CoCu2O2S2Sr2 (space group I4/mmm) | DFT (PBEsol) | density of states within about 0.4 eV of the Fermi level 0.384 states/eV per atom | spin polarisation near the Fermi level -64.66 % | largest spin moment on one atom 1.741 μB; vs observed: ordered moment = 3.81 μB (for Co, powder neutron diffraction)
intermetallic MgY3Cu8 (space group Cm), neutral V_Cu (site 4 of 4), supercell size: 36 atoms | r2SCAN meta-GGA | density of states within about 0.4 eV of the Fermi level 0.571 states/eV per atom
Hf4AuSnN2 (space group P-6m2), neutral Hf-on-Sn antisite, 32-atom cell | HSE06 hybrid DFT | density of states within about 0.4 eV of the Fermi level 0.299 states/eV per atom
ordered NbWS3.5Te0.5 (space group P1) | MVS | density of states within about 0.4 eV of the Fermi level 0.443 states/eV per atom
intermetallic SrCa2YPt (space group P4/mmm) | r2SCAN+D3(BJ) | density of states within about 0.4 eV of the Fermi level 0.749 states/eV per atom
intermetallic Zr2Ta3Ir (space group P63/mmc), neutral V_Zr, supercell size: 36 atoms | r2SCAN+SOC (remark: doubtful: the average over energy may be far from the value at the Fermi level itself, and can even change the other way) | density of states within about 0.4 eV of the Fermi level 0.807 states/eV per atom
titanium manganese germanide (Ti9MnGe7) (space group P-31m), distant pair | DFT (PBEsol) | density of states within about 0.4 eV of the Fermi level 0.668 states/eV per atom | spin polarisation near the Fermi level 0.66 % | net spin moment of the cell 0.653 μB | largest spin moment on one atom 0.429 μB | interaction energy of the pair (negative for attraction) -0.244 eV
ScZr4TiSi4 (space group P4/m), Ga substituting for Si, 1 in 16 | r2SCAN meta-GGA | density of states within about 0.4 eV of the Fermi level 0.806 states/eV per atom
barium iridium germanide (BaIrGe) (space group P213) | HSE06 hybrid DFT | density of states within about 0.4 eV of the Fermi level 0.515 states/eV per atom
intermetallic ZrPd14Au (space group P4/mmm), neutral V_Pd (site 5 of 5), supercell size: 32 atoms | r2SCAN meta-GGA | density of states within about 0.4 eV of the Fermi level 1.138 states/eV per atom
Nb2Mn3Ge (space group R-3m), Ta substituting for Nb, 25% Ta | HSE06 hybrid DFT | density of states within about 0.4 eV of the Fermi level 0.551 states/eV per atom | spin polarisation near the Fermi level 12.98 % | net spin moment of the cell 19.91 μB | largest spin moment on one atom 3.975 μB
barium vanadium oxide (Ba5V5O14) (space group P-3m1), Mo_V (site 2 of 3), on 1 of 5 sublattice sites | DFT-LDA | density of states within about 0.4 eV of the Fermi level 0.408 states/eV per atom | spin polarisation near the Fermi level 37.56 % | net spin moment of the cell 3.595 μB | largest spin moment on one atom 1.871 μB
lithium platinum silicide (Li4Pt3Si) (space group R32), Bi_Si, on 1 of 4 sublattice sites | r2SCAN meta-GGA | density of states within about 0.4 eV of the Fermi level 0.257 states/eV per atom
ordered Sc2As0.5Sb0.5Bi (space group P2/m), Sn_Bi (site 1 of 2), on 1 of 8 sublattice sites | r2SCAN+D3(BJ)-ATM | density of states within about 0.4 eV of the Fermi level 0.235 states/eV per atom
intermetallic Hf3TiIn (space group Cmcm) | DFT-LDA | density of states within about 0.4 eV of the Fermi level 1.042 states/eV per atom
intermetallic Co2Al5 (space group P63/mmc), Ru_Co (12-fold site), on 1 of 8 sublattice sites | DFT-LDA | density of states within about 0.4 eV of the Fermi level 0.354 states/eV per atom